First-principles data

## inverse perovskite Ca3NTl
GGA-PBE results
cell volume per atom: 24.3 Å³/atom

## zinc-blende BP (F-43m), +0.75% biaxial strain in the (110) plane
GGA-PBEsol results
hole eff. mass (directional harmonic avg.): 0.279 mₑ
modulus of rigidity (Hill average): 160.3 GPa
modulus of elasticity (Hill average): 361.2 GPa
strain energy per atom: 1.730 meV atom⁻¹
mean in-plane stress σ∥ (positive = tensile): 3.221 GPa
measured: unstrained BP (F-43m): shear modulus 136 GPa, Young's modulus 324 GPa

## GaAlAs2 (P3m1), +3.6% uniaxial strain along [0001]
GGA-PBEsol results
calculated band gap: 0.54 eV

## TiSiC2 (P-4m2)
GGA-PBEsol results
formation energy per atom: -0.11 eV/atom

## Au5Sn (R32)
vdW-DF-cx results
formation energy per atom: -0.05 eV/atom
measured: formation enthalpy -34.8 kJ/mol (ζ′, hcp)

## rhombohedral NaN3, started as R3m
GGA-PBEsol results
lowest q = 0 optical phonon frequency ν_opt (minus sign if imaginary): 123.8 1/cm

## AlN
r²SCAN results
calculated minimum direct band gap: 4.668 eV
measured: band gap 6.2 eV (adamantine, 300 K)

## SrPd2P2 (I4/mmm)
PET-OMAD-S (machine-learned potential) results
elastic modulus C44: 65.24 GPa
VRH Poisson's ratio: 0.296
longitudinal wave speed cL in a polycrystal: 5.125 km s⁻¹
isotropic aggregate VS: 2.760 km s⁻¹
elastic Debye temperature θD: 355.7 K
measured: Debye temperature 302 K (single crystal, calorimetric, relaxation calorimetry)

## zinc-blende CdTe (F-43m), +1% biaxial strain in the (001) plane
Stillinger-Weber (force field) results
strain energy per atom: 0.985 meV atom⁻¹
mean in-plane stress σ∥ (positive = tensile): 0.454 GPa

## CaCN2 (R-3m), on the lattice of CdCN2
PBE0@PBE results
calculated band gap: 5.80 eV

## AuCu3-type LaPd3
GGA-PBEsol results
lowest q = 0 optical phonon frequency ν_opt (minus sign if imaginary): 102.7 1/cm
electron-phonon interaction constant lambda: 0.119
electronic mean free path at T = 300 K: 26.66 nm

## CoTe (P63/mmc)
PET-OMat-S (machine-learned potential) results
cell volume per atom: 17.5 Å³/atom

## YScAlN3 (P3m1), -2% biaxial strain in the (0001) plane
r²SCAN results
strain energy per atom: 14.64 meV atom⁻¹
mean in-plane stress σ∥ (positive = tensile): -10.19 GPa

## rock-salt YSb
GGA-PBEsol results
mean density of states in a window of roughly ±0.2 eV centred on EF: 0.149 states/eV per atom
modulus of rigidity (Hill average): 36.67 GPa
modulus of elasticity (Hill average): 92.69 GPa
elastic modulus C11: 162.2 GPa
elastic modulus C12: 17.01 GPa
elastic modulus C44: 22.34 GPa

## CdHg3S4 (P-43m)
DFT-LDA results
enthalpy of mixing ΔH_mix from the F-43m end members HgS and CdS: 2.976 meV atom⁻¹

## Sc3TiN4 (Pm-3m)
PET-OMAD-S (machine-learned potential) results
cell volume per atom: 10.6 Å³/atom

## B2NP (P3m1), +1.6% uniaxial strain along [1-100]
GGA-PBEsol results
unit-cell edge length a: 2.908 angstrom
c-axis length: 4.847 angstrom
density: 3.145 g cm⁻³
nearest-neighbor distance averaged over all atoms: 1.688 angstrom
minimum first-shell distance around P: 1.849 angstrom
longest P–neighbour distance in the first coordination sphere: 1.972 angstrom

## LiC (Immm), +0.8% biaxial strain in the (001) plane
DFT-LDA results
cell volume per atom: 11.1 Å³/atom
measured: unstrained LiC (Immm): volume 11.99 Å³/atom (diffraction)

## low quartz (SiO2), +1% biaxial strain in the (0001) plane
GGA-PBEsol results
strain energy per atom: 0.251 meV atom⁻¹
mean in-plane stress σ∥ (positive = tensile): 0.722 GPa

## B1 BaS, +0.75% biaxial strain in the (111) plane
revPBE results
calculated band gap: 2.33 eV
measured: unstrained BaS (Fm-3m): optical gap 3.88 eV (at an unstated temperature)

## NaInO2 (R-3m), +1% uniaxial strain along [0001]
PET-OMat-S (machine-learned potential) results
average lattice thermal conductivity at 300 K: 7.795 W/(m·K)
basal-plane (⊥ c) lattice thermal conductivity at T = 300 K: 10.09 W/(m·K)
κph ∥ c at 300 K: 3.216 W/(m·K)
κl,avg (300 K, no isotope scattering): 7.802 W/(m·K)

## B1 SrS, -1.5% biaxial strain in the (001) plane
PBE+D3(BJ) results
hole eff. mass (directional harmonic avg.): 0.522 mₑ
strain energy per atom: 5.964 meV atom⁻¹
mean in-plane stress σ∥ (positive = tensile): -2.262 GPa

## TiAgAl2 (P3m1)
r²SCAN results
cell volume per atom: 16.4 Å³/atom

## Li3AgCl4 (Pm-3m)
GGA-PBEsol results
cell volume per atom: 18.0 Å³/atom